Simulation summary

compound  space group  method  result  observed
TcRh5  P4/mmm, tetragonal  phonons alone in PBEsol, at 300 K  electron MFP at 300 K 6.4 nm  -
V2O5  P212121  r2SCAN meta-GGA  ρ 3.23 g/cm³; cohesive energy E_c 5.81 eV atom⁻¹  V2O5 (Pmmn): density 3.357 g/cm³, cohesive energy 5.68 eV per atom (atomization enthalpy at 298 K, from measured heats, thermochemical cycle)
monoclinic Ga2S3  Cc, monoclinic  r2SCAN meta-GGA  ρ 3.56 g/cm³; decomposition energy ΔE_d (compound minus competing phases) -32 meV/atom; cohesive energy E_c 3.72 eV atom⁻¹  density 3.75 g/cm³, cohesive energy 3.92 eV per atom (heats of formation)
MgAl2Te2S2  P-3m1, trigonal  r2SCAN, averaged at 300 K  avg. m_h* 1.36 m_0  -
CsBi3S5  Pnma, orthorhombic  r2SCAN+rVV10  volume per atom 29 Å^3/atom  volume 28.82 Å³/atom (diffraction)
K2SeS2  Cmc2_1, orthorhombic  r2SCAN+rVV10  E_form -1.0 eV atom⁻¹  -
RbMo2SbO8  C2/c, monoclinic  r2SCAN+rVV10  calculated bandgap 3.2 eV  -
Be4WO7  F-43m, cubic  r2SCAN meta-GGA  total magnetic moment per atom 0.0 μ_B/atom  -
LiFe2Rh2P12  C2/m, monoclinic  r2SCAN meta-GGA  total magnetic moment per atom 0.0 μ_B/atom  -
RbAlSiO4  Pna2_1, orthorhombic  r2SCAN meta-GGA  maximum thickness-mode coupling k_t² for longitudinal bulk acoustic waves 1.6 %; maximum longitudinal piezoelectric coefficient d_33 4.6 pC/N; piezoelectric coefficient e_33 along the direction of its maximum 0.35 C/m2; maximum effective transverse piezoelectric coefficient e31,f 0.39 C/m2; maximum longitudinal piezoelectric voltage coefficient 74.9 mV m/N; (e31,f²/ε)_max 2.6 GPa  -
SbAsSe3  R3m, rhombohedral  r2SCAN meta-GGA  volume per atom 26 Å^3/atom  -
β-Li3TaO4  -  r2SCAN meta-GGA  volume per atom 9 Å^3/atom  volume 9.39 Å³/atom (diffraction)